Computed values

Crystal & Space group & Case & measured & Method & Average volume per atom [Å³ per atom] \\
\hline
monoclinic KO3Cl & - & - & volume 17.05 Å³/atom (diffraction) & vdW-DF2 & 17.6 \\
Ru3Pt2PdNi6 & Pmm2 & - & - & SevenNet-l3i5 (machine-learned potential) & 12.9 \\
AlGa2BiN4 & Aem2 & - & - & r²SCAN & 13.1 \\
NbHfCaNaO6 & F-43m & - & - & GGA-PBEsol & 12.8 \\
ZrFe2Ge & Fm-3m & - & - & HSE & 13.2 \\
PtCoTi6 & I4/mmm & biaxial ε∥ = +1%, (001) plane & - & MACE-MPA-0 (machine-learned potential) & 15.9 \\
fcc niobium & - & - & Nb (Im-3m): volume 18.07 Å³/atom (diffraction) & CHGNet 0.3.0 (machine-learned potential) & 18.9 \\
Cd2Ge3O8 & C2/m & - & - & r²SCAN & 11.5 \\
D019 GaFe3 & - & biaxial ε∥ = -1.5%, (0001) plane & unstrained GaFe3 (Pm-3m): volume 12.67 Å³/atom (diffraction) & GAM & 12.3 \\
PtCo2W & P4/mmm & - & - & AM05 & 12.5 \\
Ni3PtBa2 & R-3m & - & - & GGA-PBEsol & 18.0 \\
TiPtTe4 & P2/m & at 1 GPa & - & DFT-LDA & 25.0 \\
Ti2HfS4Se2 & Cm & - & - & r2SCAN+D3(BJ) & 21.1 \\
Ga5Al2Sb7 & I-4m2 & - & - & r²SCAN & 29.1 \\
LaNaK2F6 & I4/m & - & - & HSE & 18.2 \\
CdCa3O & Pm-3m & - & - & GGA-PBEsol & 22.5 \\